Simulation summary

CrNiSn in F-43m, #216; WC (remark: not the ground state); theoretical band gap: 0.0 eV
Ti4CoNiAl5 in Pm, #6, -3% biaxial strain in the (010) plane, other dimensions held; HISS; theoretical band gap: 0.0 eV
SnS in P2_1/m, #11, +2% biaxial strain in the (001) plane, other dimensions held; optB88-vdW; theoretical band gap: 0.6 eV [expt.: unstrained SnS (orthorhombic, Pnma): band gap = 1.1 eV (approximate)]
LuSc3O6 in R-3, #148; HSE06; theoretical band gap: 5.9 eV
TiNi5 in Cmmm, #65, +0.75% biaxial strain in the (001) plane; HSE06; theoretical band gap: 0.0 eV
YIrIn in C2/m; HSE06; theoretical band gap: 0.0 eV
LaY2Co4Pb2 in C2/m, #12; PBEsol+DMFT; theoretical band gap: 0.0 eV
CuNbO3 in R-3, #148; r2SCAN; theoretical band gap: 1.3 eV [expt.: CuNbO3 (C2/m): optical gap = 2.0 eV (at an unstated temperature)]
Rb2PbBr2I2 in I4/mmm, #139; HSE06; theoretical band gap: 2.8 eV
alpha-quartz SiO2 in P3221; DD-r²SCANH; theoretical band gap: 10.3 eV [expt.: band gap = 9.0 eV (quartz, approximate)]
Hf2VSe3Te3 in P3m1, #156, on the lattice of Hf2TaSe3Te3; HSE06; theoretical band gap: 0.0 eV
SnIn6Te10 in R-3m, #166; HSEsol; theoretical band gap: 0.0 eV
Ni2Cu3 in Immm, +2% biaxial strain in the (100) plane, other dimensions held; HISS; theoretical band gap: 0.0 eV
SrTaH7 in P2_1/m, #11, at 9 GPa; PBEsol; theoretical band gap: 0.3 eV
ordered Sn0.5Si0.5C3 in Amm2, #38, +2% uniaxial strain along [010]; sX-LDA; theoretical band gap: 0.0 eV
InGeP in R3m; HSE06; theoretical band gap: 0.0 eV
C7H7ClO4 in P-1, #2; rVV10; theoretical band gap: 2.6 eV
Hf4Fe3Ir in P4/mmm, #123; vdW-DF-cx; theoretical band gap: 0.0 eV
fcc Li; HSE03; theoretical band gap: 0.0 eV [expt.: Li (bcc, Im-3m): band gap = 0 eV (a metal, no gap)]
MnPdSeS3 in Cm, #8, on the lattice of MnNiSeS3; PBEsol+DMFT; theoretical band gap: 0.0 eV
CoCuAl4 in C2/m, #12; HSE12s; theoretical band gap: 0.0 eV
Sc4Mn2Fe2Si3Ge in Pm, #6; PBEsol+DMFT; theoretical band gap: 0.0 eV
C8H16N2O8S2 in P-1, #2; HSE06+D3; theoretical band gap: 4.8 eV
Cr2OTeCl2 in Pmmn, at 1 GPa; HSE12; theoretical band gap: 0.0 eV
SrMnIn3 in Pm-3m, #221; LDA; theoretical band gap: 0.0 eV
MgZnCo4S8 in F-43m, #216, -3% biaxial strain in the (111) plane, other dimensions held; PBEsol; theoretical band gap: 0.5 eV
CaSbAsO6 in P-31m, #162, on the lattice of SrSbAsO6; HSE06; theoretical band gap: 4.5 eV
MnH2 in Pbcn, #60, on the lattice of MgH2; HSE06; theoretical band gap: 0.0 eV
LaGa2 in P6/mmm, #191, -1% uniaxial strain along [1-100]; HSE06; theoretical band gap: 0.0 eV [expt.: unstrained LaGa2 (P6/mmm): band gap = 0 eV (a metal, no gap)]
ordered Zn0.5Hg0.5Se in P-4m2, #115; r²SCAN50; theoretical band gap: 3.3 eV
MnFePtCo in Imm2, #44, -1.2% uniaxial strain along [100]; HSE06 (remark: doubtful: it relaxed to a cell whose proportions differ from the given one's by over 8%); theoretical band gap: 0.0 eV
NaScTe2 in R-3m, #166, on the lattice of NaLuTe2; HSE06; theoretical band gap: 1.7 eV [expt.: unstrained NaScTe2 (R-3m): band gap = 1.2 eV (powder, optical absorption)]